{"compound": "F₆MoNa", "space_group": "Fm3̄m", "system": "(001) face, 4.2 Å slab", "method": "PBEsol", "surface energy [J/m²]": 0.1}
{"compound": "Al₂Au₂LaZn", "space_group": "P3̄m1", "system": "(112̄0) face, 6.6 Å slab", "method": "r2SCAN+SOC", "density of states within about 0.2 eV of the Fermi level [states/eV per atom]": 0.576}
{"compound": "LaAlO₃ (lanthanum aluminate)", "space_group": "C2/c", "method": "TM", "remark": "doubtful: it includes the strain energy of another functional's geometry", "energy of formation [eV per atom]": -3.3, "experiment": "La2Al2O6 (R-3c): formation enthalpy = -3588 kJ/mol (298 K)"}
{"compound": "Cs2LiCrBr6", "space_group": "P-3m1", "method": "r2SCAN", "energy of formation [eV per atom]": -1.8}
{"compound": "LaSc₅Zn₄", "system": "slab model of the (101) surface, about 10 Å thick, orientation given in the ordered crystal's axes, with hafnium in place of the outermost scandium", "method": "HISS", "theoretical band gap [eV]": 0.0}
{"compound": "Al₂Np", "space_group": "Fd3̄m", "method": "LDA", "density of states within about 0.4 eV of the Fermi level [states/eV per atom]": 1.996, "spin polarisation near the Fermi level [%]": 62.41, "largest spin moment on one atom [μB]": 3.669, "experiment": "ordered moment = 1.5 μB (for Np, by neutron diffraction, on a polycrystal)"}
{"compound": "Y2Ni6B", "space_group": "Fm-3m", "system": "(111) surface, 13.4 Å film", "method": "r2SCAN+rVV10", "remark": "doubtful: the average over energy may be far from the value at the Fermi level itself, and can even change the other way", "density of states within about 0.2 eV of the Fermi level [states/eV per atom]": 0.482}
{"compound": "AuCu₄Sn", "space_group": "F4̄3m", "system": "Ga_Sn center, 1 out of 4", "method": "r2SCAN-L", "remark": "doubtful: it includes the strain energy of another functional's geometry", "substitution energy [eV]": 0.0}
{"compound": "Al₄HfZr", "space_group": "F4̄3m", "system": "Sc_Zr center, 1 out of 4", "method": "r2SCAN", "lattice constant a [Å]": 7.471, "mean distance from the doped site to its 16 nearest neighbours [Å]": 3.137, "change in volume per atom [%]": 0.154}
{"compound": "Cd3S2Te", "space_group": "P3m1", "system": "(11-20) surface, 10.7 Å film", "method": "PBEsol", "surface energy [J/m²]": 0.3}
{"compound": "titanium dioxide-II", "method": "DSH", "theoretical band gap [eV]": 4.8, "experiment": "TiO2 (Pbcn): band gap = 3.18 eV (powder, nanostructure, valence-loss EELS and UV-VIS diffuse reflectance)"}
{"compound": "CaMg4Au2", "space_group": "P42/mnm", "method": "r2SCAN+SOC", "density of states within about 0.4 eV of the Fermi level [states/eV per atom]": 0.390}
{"compound": "δ-Al₃Pd₂", "space_group": "P3̄m1", "system": "Li_Al center (11-fold site), 1 out of 18", "method": "PBEsol", "density of states within about 0.4 eV of the Fermi level [states/eV per atom]": 0.280}
{"compound": "HfSe₄Ti", "space_group": "Imma", "method": "HSE06", "theoretical smallest direct gap [eV]": 0.188}
{"compound": "Co₂Fe₂Ge", "system": "slab model of the (0001) surface, about 12 Å thick, orientation given in the ordered crystal's axes, with ruthenium in place of the outermost iron", "method": "r2SCAN", "work function [eV]": 4.1}
{"compound": "MoPd₁₂", "space_group": "Im3̄", "system": "(001) face, 3.7 Å slab", "method": "r2SCAN+SOC", "remark": "doubtful: it includes the strain energy of another functional's geometry", "surface energy [J/m²]": 1.9}